NiTeSe (space group P3m1); revPBE; volume: 22.0 Å³ per atom
Li2TaNbO6 (space group R3); GGA-PBE; volume: 11.5 Å³ per atom
In₃AlP₃Sb (space group #39); PET-MAD-S 1.6 (machine-learned potential); volume: 26.3 Å³ per atom
Ge₅SiC₂ (space group #156); GGA-PBEsol; volume: 16.8 Å³ per atom
YAlSi (space group #63); PET-MAD-S 1.6 (machine-learned potential); volume: 19.6 Å³ per atom [observed: volume = 19.57 Å³/atom (diffraction)]
Nb₄CN (space group #11); r²SCAN; volume: 13.9 Å³ per atom
AlIn₃O₆ (space group #146); DFT-LDA; volume: 11.3 Å³ per atom
lonsdaleite silicon; r²SCAN; volume: 20.2 Å³ per atom [observed: Si (Fd-3m): volume = 20.02 Å³/atom (298 K, diffraction)]
antifluorite magnesium plumbide; EAM (force field); volume: 30.6 Å³ per atom [observed: volume = 26.62 Å³/atom (diffraction)]
In₂GaAl₂Sb₅ (space group #8); GGA-PBE; volume: 32.5 Å³ per atom
Pd (space group Fm-3m); GGA-PBE; volume: 15.5 Å³ per atom [observed: volume = 14.75 Å³/atom (diffraction)]
NiPd₃ (space group #221); r²SCAN (remark: doubtful); volume: 14.0 Å³ per atom